First-principles data

- Rb2MgBr4 (space group I4/mmm): r²SCAN+rVV10 incompressibility 21 GPa
- Ba2MnAlN3 (space group P-1): DFT (r2SCAN) V/N 16.8 Å3/atom
- orthorhombic CaPbO3: G0W0 with the Wannier-Mott model (from r²SCAN) (remark: with the binding by the Wannier-Mott model) calculated G0W0+BSE optical gap 1.78 eV
- GaV4O10 (space group C2/m): DFT (r2SCAN) V/N 12.9 Å3/atom
- YPt4In (space group Cmmm): DFT (r2SCAN) D_calc 14.44 g/cm^3, energy relative to the most stable decomposition products 91 meV atom⁻¹, cohesive energy 5.70 eV per atom, D(EF) 0.36 per eV per atom
- Bi2O3 (space group P6_2): DFT (r2SCAN) V/N 22.2 Å3/atom [lab value: Bi2O3 (P-421c): volume = 16.91 Å³/atom (diffraction)]
- Sr5GeP2 (space group C2/c): DFT (r2SCAN) ΔEf -1.03 eV per atom
- La2Fe3Si4 (space group Cmcm): DFT (r2SCAN) V/N 17.8 Å3/atom